Simulation summary

A 2D slab of BiSbS2I2 in Pmn21, No. 31 (2 ML) was studied in r²SCAN+D3(BJ), where its cleavage energy equals 0.39 J/m². Within LAK, the lanthanum titanium vanadium oxide La6TiVO12 in P-62m, No. 189 is found to have a density of states within about 0.4 eV of the Fermi level of 0.509 states/eV per atom, a spin polarisation near the Fermi level of 5.56 % and a largest spin moment on one atom of 1.780 μB. A (100)-oriented surface of titanium iridium oxide TiIrO4 in Cmmm, No. 65 (9.5 Å thick layer) was studied in MACE-MPA-0 (machine-learned potential), where its surface energy equals 1.06 J/m². Within PBE0@PBE, BaNCSCl(010) surface in P21/m, No. 11 (9.2 Å thick layer) is found to have a calculated smallest direct gap of 6.038 eV. Within r²SCAN, HfTa3Se7O in Pmm2, No. 25 is found to have a density of states within about 0.4 eV of the Fermi level of 0.394 states/eV per atom. Within DFT-LDA, the Au_{Ni} defect in cobalt nickel silicide Co3Ni2Si10 in R-3m, No. 166 (with 25% gold) is found to have a density of states within about 0.4 eV of the Fermi level of 0.264 states/eV per atom. KO4Cl in Pnma was studied in GGA-PBE, where its volume equals 16.2 Å³ per atom. Experimentally, it has a volume of 14.80 Å³/atom (120 K, diffraction). Within DFT-LDA, a neutral N vacancy in wurtzite AlN in P63mc (36-atom cell) (remark: doubtful: the moment doesn't fit the electron count, so bands are partly filled on this k-mesh) is found to have a net spin moment of the cell of 0.554 μB and a largest spin moment on one atom of 0.019 μB. Within HSE06@PBE, a (110) film of MgO (about 7 Å thick, with Zn for the outermost Mg) is found to have a calculated smallest direct gap of 2.669 eV. lithium cuprate (Li2CuO2) in Immm, No. 71 was studied in GGA-PBE, where its calculated gap between filled and empty levels equals 0.044 eV. Sn substituting for Ge in WGe2 in I4/mmm (1 in 18) was studied in revTPSS (remark: doubtful: it includes the strain energy of another functional's geometry), where its substitution energy equals 0.92 eV. Within GGA-PBEsol, a (11-20)-oriented surface of In-Bi compound In2Bi in P-6m2, No. 187 (8.1 Å thick layer) is found to have a density of states within about 0.2 eV of the Fermi level of 0.527 states/eV per atom. Within GGA-PBEsol, a (001)-oriented surface of zirconium platinum silicide ZrPtSi in Pnma, No. 62 (15.1 Å thick layer) is found to have a mean distance to the nearest neighbour of 2.554 Å, a distance between the film's outermost nuclei of 13.73 Å and a shortest distance between two atoms of 2.410 Å. A 2D slab of SnSSe was studied in PBE+D3(BJ) (remark: doubtful), where its ionization potential equals 6.41 eV. Within DFT-LDA, MoPt in Pmma is found to have a formation energy of -0.37 eV per atom. Within DFT-LDA, a 2D slab of ordered GaTe0.5Se0.5 (remark: doubtful) is found to have an ionization potential of 5.45 eV. A (10-10)-oriented film of ruthenium (Ru) (~12 Å thick, outermost Ru replaced by Ir) was studied in PW91, where its density of states within about 0.2 eV of the Fermi level equals 1.086 states/eV per atom. the Ti-W compound TiW in Cmmm, No. 65 was studied in r²SCAN, where its formation energy equals 0.01 eV per atom. Within r²SCAN+D3(BJ), the F_{i}^0 defect in scandium aluminum oxide Sc3AlO6 in R3, No. 146 (relative to the pure elements, supercell of 40 atoms) (remark: doubtful: it includes the strain energy of another functional's geometry) is found to have a formation energy of 0.67 eV. Within GGA-PBE, layered LiMoO2 in R-3m, No. 166 (remark: doubtful: it includes the strain energy of another functional's geometry) is found to have a formation energy of -1.86 eV per atom. The Al_{Si} defect (next to 1 Ge and 3 Si) in ordered Ge0.25Si0.75 in P3m1, No. 156 (site fraction 1/27) was studied in PET-OMAD-S (machine-learned potential), where its substitution energy equals 0.51 eV. Within GGA-PBEsol, a 2D slab of Pd2PtSeS5 (remark: doubtful) is found to have an ionization potential of 6.27 eV. GeC3 in P-4m2, No. 115 was studied in MACE-MPA-0 (machine-learned potential), where its shear modulus (Hill average) equals 157.2 GPa, its Young's modulus (Hill average) equals 376.4 GPa, its Poisson's ratio (Hill average) equals 0.197, its longitudinal speed of sound in a polycrystal equals 8.987 km/s, its transverse speed of sound in a polycrystal equals 5.520 km/s and its elastic Debye temperature equals 880.4 K. A 2D slab of BiSbSe2I2 in Pmc21, No. 26 (2 ML) was studied in r²SCAN+rVV10, where its calculated smallest direct gap equals 1.688 eV. Within GGA-PBEsol, SnPbSi4C5Ge in Cm, No. 8 is found to have a volume of 13.7 Å³ per atom. Within PBE0@PBE, the Mo_{S}^0 defect in MoSSe in P-6m2, No. 187 (24 atoms/cell) is found to have a calculated widest gap near the Fermi level of 1.362 eV, a calculated gap between filled and empty levels of 1.362 eV, a net spin moment of the cell of 2 μB and a largest spin moment on one atom of 1.675 μB. In the lab, MoSSe (P3m1) shows an optical gap of 1.78 eV (film, 1 layer, 0 K, photoluminescence of the neutral exciton). InBP2(11-20) surface in P3m1, No. 156 (5.4 Å thick layer) was studied in r²SCAN, where its mean distance to the nearest neighbour equals 2.084 Å, its distance between the film's outermost nuclei equals 4.284 Å and its shortest distance between two atoms equals 1.895 Å. Within MACE-MPA-0+D3(BJ) (machine-learned potential), ZrV2O6H2 in P-3m1 (remark: doubtful: it relaxed to a cell whose proportions differ from the given one's by over 8%) is found to have a shear modulus (Hill average) of 17.14 GPa, a Young's modulus (Hill average) of 45.37 GPa, an elastic constant C11 of 123.9 GPa, an elastic constant C12 of 60.71 GPa, an elastic constant C13 of 23.70 GPa and an elastic constant C33 of 31.24 GPa. Within HSE06@PBE, the Zr_{Hf} defect in o-hafnium oxide in Pca21, No. 29 (with 12.5% zirconium) is found to have a calculated widest gap near the Fermi level of 6.154 eV and a calculated gap between filled and empty levels of 6.154 eV. When undoped HfO2 (amorphous) is measured, the band gap is 5.7 eV (electron energy loss spectroscopy). A (001)-oriented surface of Cu-Ni-Sn compound CuNi3Sn2 in Immm, No. 71 (12.8 Å thick layer) was studied in GGA-PBE, where its mean distance to the nearest neighbour equals 2.545 Å, its distance between the film's outermost nuclei equals 10.52 Å and its shortest distance between two atoms equals 2.468 Å. Ti2CN in P-3m1, No. 164 was studied in PET-MAD-S 1.6 (machine-learned potential), where its volume equals 9.8 Å³ per atom. Within PET-OMat-S (machine-learned potential), the Si_{Pt}^0 defect in platinum palladium nickel silicide PtPdNi2Si4 in Pm, No. 6 (relative to the pure elements, supercell of 32 atoms) is found to have a formation energy of 2.68 eV.